{"compound": "hexagonal Co₃Ti₃Ge₂Si", "space_group": "#174", "system": "+1.5% biaxial (101̄0) strain at constant perpendicular cell length", "method": "WC", "density of states within about 0.2 eV of the Fermi level [states/eV per atom]": 0.785}
{"compound": "cubic K₂SeBr₆", "space_group": "#225", "method": "MACE-MPA-0+D3(BJ) (machine-learned potential)", "volume [Å³ per atom]": 32.2, "expt.": "volume = 30.91 Å³/atom (diffraction)"}
{"compound": "hexagonal VHfS₄", "space_group": "#187", "system": "NSP calculation", "method": "GGA-PBEsol", "remark": "doubtful: it includes the strain energy of another functional's geometry", "energy relative to the ferromagnetic start [meV per V atom]": 31.35}
{"compound": "cubic NbZrBa₂O₆", "space_group": "#225", "method": "r2SCAN meta-GGA", "remark": "without LO-TO splitting", "top optical phonon [cm⁻¹]": 746}